DFT results

| compound | symmetry | case | functional | remark | formation enthalpy [eV/atom] | experiment |
|---|---|---|---|---|---|---|
| Ca4SeTe3 | Cmmm | - | PBEsol | - | -1.73 | - |
| ScTa5 | C2/m | - | MACE-MPA-0 (machine-learned potential) | - | 0.12 | - |
| CdZn2Bi2 | P-3m1 | - | PET-OMAD-S (machine-learned potential) | - | 0.12 | - |
| Ge6Se5Te | C2/m | - | HSE06 | doubtful: it includes the strain energy of another functional's geometry | -0.13 | - |
| K2NiCl4 | I4/mmm | - | PBEsol | doubtful | -1.40 | - |
| MoSn2S2Se4 | C2/m | - | LDA | doubtful: it includes the strain energy of another functional's geometry | -0.39 | - |
| ordered TiRu2Sn0.25Ge0.75 | Pm-3m | - | PBEsol | - | -0.68 | - |
| VAg3 | Pm-3m | - | TM | - | 0.35 | - |
| Sr3TiAl2O9 | P-3m1 | - | r2SCAN | - | -3.11 | - |
| VFeCoPd | Pmmm | - | LDA | doubtful: it includes the strain energy of another functional's geometry | -0.15 | - |
| V2MoCrN4 | P-6m2 | - | r2SCAN | - | -0.86 | - |
| ZrNb5Ir2 | P-4m2 | - | N12 | - | -0.43 | - |
| LiSr2RuO6 | I4/m | - | WC | doubtful | -2.08 | - |
| Ag2Zn5Al | I4/mmm | started as I4mm | WC | doubtful: it includes the strain energy of another functional's geometry | -0.04 | - |
| Rb2InBiBr6 | R3 | - | PET-OMat-S (machine-learned potential) | - | -1.31 | - |
| Ti4SiC5 | R3m | - | optB88-vdW | doubtful: it includes the strain energy of another functional's geometry | 0.08 | - |
| AgLiIn2Te4 | P1 | - | PBEsol | - | -0.37 | - |
| Hf2Al2NbN5 | R-3m | - | TM | doubtful: it includes the strain energy of another functional's geometry | -1.41 | - |
| V4Mo3Ru2 | P-3m1 | - | LDA | doubtful: it includes the strain energy of another functional's geometry | -0.17 | - |
| C8H6I4 | P-1 | - | HSE06+D3(BJ) | doubtful: it includes the strain energy of another functional's geometry | -0.04 | - |
| Co5Ni2Ge4 | P3m1 | - | r2SCAN | - | -0.07 | - |
| Ca2LiAuIn4 | Amm2 | - | AM05 | doubtful: it includes the strain energy of another functional's geometry | -0.45 | - |
| zircon-type lutetium phosphate | - | - | PBEsol | - | -3.10 | formation enthalpy -1956 kJ/mol (powder, 298.15 K, oxide-melt solution calorimetry) |
| Ta4SnC2Te | P-6m2 | - | PET-MAD-S 1.6 (machine-learned potential) | - | -0.39 | - |